{"formula": "cubic Laves phase YFe₂", "xc": "BLYP", "average volume per atom [Å3/atom]": 16.6}
{"formula": "spinel CoCr₂O₄", "xc": "revPBE", "average volume per atom [Å3/atom]": 10.7, "lab value": "volume 10.34 Å³/atom (diffraction)"}
{"formula": "pyrite-type OsTe₂", "xc": "r2SCAN+D4", "average volume per atom [Å3/atom]": 22.1, "lab value": "volume 21.81 Å³/atom (diffraction)"}
{"formula": "CdCl2-type CoCl2", "sg": "R-3m", "xc": "PBE", "average volume per atom [Å3/atom]": 24.2, "lab value": "volume 21.09 Å³/atom (diffraction)"}
{"formula": "LiSrAlF6", "sg": "P-31c", "xc": "revPBE+D3", "average volume per atom [Å3/atom]": 13.2}
{"formula": "ThCr2Si2-type BaPd₂As₂", "xc": "PBE", "average volume per atom [Å3/atom]": 21.7}
{"formula": "MnGeP₂ chalcopyrite", "xc": "RPBE", "average volume per atom [Å3/atom]": 21.1}
{"formula": "K₄Ge(P₂S₆)₂", "sg": "C2/c", "xc": "vdW-DF3-opt2", "average volume per atom [Å3/atom]": 24.9, "lab value": "volume 25.91 Å³/atom (293 K, diffraction)"}
{"formula": "bcc W", "xc": "rVV10", "average volume per atom [Å3/atom]": 16.5, "lab value": "volume 15.85 Å³/atom (diffraction)"}
{"formula": "MnBr₂", "sg": "P3̄m1", "xc": "LDA", "average volume per atom [Å3/atom]": 24.1}
{"formula": "hcp Hf", "sg": "P63/mmc", "xc": "RPBE", "average volume per atom [Å3/atom]": 23.1, "lab value": "volume 22.38 Å³/atom (diffraction)"}
{"formula": "B1 NaH", "xc": "revPBE", "average volume per atom [Å3/atom]": 14.9, "lab value": "volume 14.53 Å³/atom (diffraction)"}
{"formula": "defect chalcopyrite HgGa₂S₄", "xc": "PBEsol", "average volume per atom [Å3/atom]": 22.2, "lab value": "volume 22.21 Å³/atom (diffraction)"}
{"formula": "Li₂PbGeS₄", "sg": "I4̄2m", "xc": "BEEF-vdW", "average volume per atom [Å3/atom]": 21.7}
{"formula": "Al2SiO4(OH)2", "sg": "Pnma", "xc": "vdW-DF-cx", "average volume per atom [Å3/atom]": 8.2}
{"formula": "LiBO2", "sg": "P21/c", "xc": "PET-MAD (a learned potential that was trained on r2SCAN), at its own relaxed structure and not DFT's", "average volume per atom [Å3/atom]": 9.2, "lab value": "volume 9.26 Å³/atom (diffraction)"}
{"formula": "YCl₃", "sg": "C2/m", "xc": "PET-OMat (a learned potential that was trained on PBE), at its own relaxed structure and not DFT's", "average volume per atom [Å3/atom]": 35.8, "lab value": "volume 31.05 Å³/atom (diffraction)"}
{"formula": "hexagonal InN", "xc": "r2SCAN+rVV10", "average volume per atom [Å3/atom]": 15.5, "lab value": "volume 15.39 Å³/atom (diffraction)"}
{"formula": "cooperite (PtS)", "xc": "rev-vdW-DF2", "average volume per atom [Å3/atom]": 18.8, "lab value": "volume 18.36 Å³/atom (diffraction)"}
{"formula": "Tl₄Ta₂S₁₁", "sg": "P1̄", "xc": "r2SCAN+rVV10", "average volume per atom [Å3/atom]": 25.4, "lab value": "volume 25.74 Å³/atom (diffraction)"}
{"formula": "matlockite-type PbBrF", "xc": "r2SCAN+D4", "average volume per atom [Å3/atom]": 22.2, "lab value": "volume 22.10 Å³/atom (diffraction)"}
{"formula": "Ba3Ta2Se9", "sg": "P21/c", "xc": "r2SCAN+D4", "average volume per atom [Å3/atom]": 28.8, "lab value": "volume 28.37 Å³/atom (273 K, diffraction)"}
{"formula": "CePO4", "sg": "P21/c", "xc": "revTPSS", "average volume per atom [Å3/atom]": 12.6, "lab value": "volume 12.45 Å³/atom (diffraction)"}
{"formula": "MnP-type PdGe", "xc": "r2SCAN", "average volume per atom [Å3/atom]": 16.3, "lab value": "volume 15.75 Å³/atom (diffraction)"}